When ringwoodite (magnesium orthosilicate) (uniaxial [110] strain of -1.6%) is calculated with DFT (PBEsol) (remark: without LO-TO splitting), the highest Γ-point phonon frequency is 821 cm⁻¹. As measured, unstrained Mg2SiO4 (spinel, Fd-3m) has a highest zone-centre phonon of 837 cm⁻¹ (powder, micro-Raman).
We ran DFT (r2SCAN) on CsNiI3 (P63/mmc) and found that its mean atomic volume is 38.6 A^3/atom. Experiment gives it a volume of 36.41 Å³/atom (100 K, diffraction).